Computed values

When RuNi [P4/mmm, #123] (+1.5% [100] uniaxial strain) is calculated with r²SCAN, the atomic volume is 12.1 Å3/atom. We ran PBE on GeSnO3 [Pm-3m, #221] and found that its atomic volume is 13.3 Å3/atom. When CoAg2Ni [Pmm2, #25] (P = 12 GPa) is calculated with PET-OMat-S (machine-learned potential), the atomic volume is 13.3 Å3/atom. When Cs2KInI6 [Fm-3m, #225] ((001) plane strained biaxially by +1.2%) is calculated with r²SCAN, the atomic volume is 49.8 Å3/atom. We ran MACE-MPA-0 (machine-learned potential) on Pb2CuO3 [Immm, #71] and found that its atomic volume is 15.6 Å3/atom. When HgS [P63/mmc] is calculated with r²SCAN, the atomic volume is 21.7 Å3/atom. In the lab, HgS (F-43m) shows a volume of 25.05 Å³/atom (diffraction). When HfZr2GeO8 [Amm2] is calculated with r²SCAN, the atomic volume is 11.0 Å3/atom. When Mg4GeSiO8 [P3m1, #156] (+0.8% [0001] uniaxial strain) is calculated with r²SCAN, the atomic volume is 10.7 Å3/atom. We ran PBEsol on Ru2CoSn [Pm-3m, #221] and found that its atomic volume is 14.2 Å3/atom. We ran PBE+U on Gd4ZrIn6Al9 [R-3m, #166] and found that its atomic volume is 21.6 Å3/atom. When NaAg2 [Fd-3m, #227] is calculated with LDA, the atomic volume is 19.2 Å3/atom. Experiment gives it a volume of 20.72 Å³/atom (diffraction). We ran r²SCAN on Cd8S3Se5 [R3m, #160] and found that its atomic volume is 27.6 Å3/atom. We ran PBEsol on Bi4NO4Cl [C2/m, #12] and found that its atomic volume is 17.5 Å3/atom. We ran SevenNet-0 (machine-learned potential) on Ni5Cu3In4 [P3m1, #156] (+1% [0001] uniaxial strain) and found that its atomic volume is 14.3 Å3/atom. We ran PBEsol on hexagonal Na3Sb [P63/mmc] and found that its atomic volume is 29.0 Å3/atom. In the lab, it shows a volume of 29.48 Å³/atom (diffraction). When CoF2 [P42/mnm] is calculated with PBE (remark: not the ground state), the atomic volume is 12.0 Å3/atom. Experiment gives CoF2 (P42/mnm) a volume of 11.68 Å³/atom (293 K, diffraction).